Simulation summary

hcp yttrium was studied in r2SCAN, where its lowest zone-centre optic mode frequency (negative when imaginary) equals 86.47 cm^-1, its phonon-induced electrical resistivity parallel to the basal plane at 300 K equals 90.36 μΩ cm, its phonon-limited electrical resistivity ρc at 300 K equals 37.06 μΩ cm, its electron-phonon coupling strength λ equals 0.715 and its electron mean free path λ (300 K) equals 1.965 nm. Measurements on it find a resistivity of 72.5 μΩ cm (single crystal, in the basal plane, 298 K), a resistivity of 35.5 μΩ cm (along c, 295 K, handbook value) and an electron–phonon coupling constant of 0.3 (α).